DFT results

At the EAM (force field) level, TiAl3 (space group P63/mmc) shows a volume of 16.9 Å^3/atom.
At the PET-MAD-S 1.6 (machine-learned potential) level, B3N2P (space group C222, No. 21) shows a volume of 7.8 Å^3/atom.
According to PBEsol, CdBaOSe (space group P63mc, No. 186) has a volume of 24.6 Å^3/atom.
At the MS-B86bl level, Ni2HfSi2 (space group I4/mmm, No. 139) (-1% uniaxial strain along [001]) shows a volume of 13.3 Å^3/atom.
According to SevenNet-l3i5 (machine-learned potential), B3AlSb3As (space group Amm2) (at 1.5 GPa) has a volume of 19.4 Å^3/atom.
At the r2SCAN level, Sc4SbS4 (space group I4/m) shows a volume of 21.3 Å^3/atom.
At the SCAN level, Ir7Cd (space group Fm-3m) shows a volume of 14.2 Å^3/atom.
At the PBEsol level, Zn2La2AsP (space group C2/m, No. 12) shows a volume of 20.9 Å^3/atom.
At the PBEsol level, TiRhNi2 (space group I4/mmm) (at 4.5 GPa) shows a volume of 12.0 Å^3/atom.
According to vdW-DF3-opt1, Al2PtRu3Ti2 (space group I-4m2, No. 119) has a volume of 13.9 Å^3/atom.
At the optPBE-vdW level, AlGaB2Sb4 (space group Pmm2, No. 25) (+2% biaxial strain in the (001) plane) shows a volume of 24.9 Å^3/atom.
According to PBEsol, Ir2MoTa (space group Cmmm, No. 65) has a volume of 15.1 Å^3/atom.
At the r2SCAN+SOC level, Ga2Se2Te (space group I41md) (+0.5% uniaxial strain along [001]) shows a volume of 29.3 Å^3/atom. As measured, unstrained Ga2Se2Te (I41md) has a volume of 28.26 Å³/atom (diffraction).
According to PET-MAD-S 1.6+D3(BJ) (machine-learned potential), LuHAt2 (space group P63/mmc, No. 194) (at 1 GPa) has a volume of 26.1 Å^3/atom.
According to PBEsol, AlGaB2N4 (space group Pm, No. 6) (+1.5% biaxial strain in the (010) plane) has a volume of 8.4 Å^3/atom.
According to r2SCAN, Sc3SbGa4O12 (space group P2, No. 3) has a volume of 12.0 Å^3/atom.
According to optB88-vdW, CuAu3 (space group Cmmm, No. 65) has a volume of 16.6 Å^3/atom. In experiments on CuAu3 (Pm-3m), the volume is 15.58 Å³/atom (diffraction).
At the PBEsol level, Cd3MgS2Se2 (space group R3m, No. 160) shows a volume of 25.9 Å^3/atom.
According to PBEsol+D3, AlIn2PSb2 (space group I-4m2, No. 119) has a volume of 28.8 Å^3/atom.
According to r2SCAN, Be4CsP3 (space group P4/mmm, No. 123) (at 8 GPa) has a volume of 15.3 Å^3/atom.
According to r2SCAN-L, SnTiCu (space group P63mc, No. 186) has a volume of 17.0 Å^3/atom.
At the PET-OMat-S (machine-learned potential) level, ZnMgO2 (space group P-4m2, No. 115) (-4.5% biaxial strain in the (001) plane) shows a volume of 11.9 Å^3/atom.
At the HISS+SOC level, YZrGe (space group P4/nmm) shows a volume of 23.2 Å^3/atom.
According to r2SCAN+rVV10, GeInSbSe (space group P3m1) has a volume of 29.7 Å^3/atom.
At the SevenNet-0 (machine-learned potential) level, Ga2MoTi3 (space group P2/m, No. 10) shows a volume of 16.0 Å^3/atom.
According to r2SCAN, Al4GaAsSb4 (space group R3m, No. 160) (+3% biaxial strain in the (0001) plane) has a volume of 29.4 Å^3/atom.
At the PET-OMAD-S (machine-learned potential) level, BeZnCd4Te6 (space group Cm) shows a volume of 30.7 Å^3/atom.
At the SevenNet-l3i5 (machine-learned potential) level, IrLiS2 (space group P-3m1, No. 164) shows a volume of 16.4 Å^3/atom.
At the r2SCAN+rVV10 level, titanium(III) sulfide (space group R-3m, No. 166) shows a volume of 17.8 Å^3/atom.
According to r2SCAN-L, MgAu2Hf (space group P4/mmm, No. 123) has a volume of 18.6 Å^3/atom.
According to PBEsol, Sn2ReZrS8 (space group C2/m, No. 12) has a volume of 22.4 Å^3/atom.
At the PBEsol level, AuRbSeSO8 (space group P1, No. 1) shows a volume of 16.0 Å^3/atom.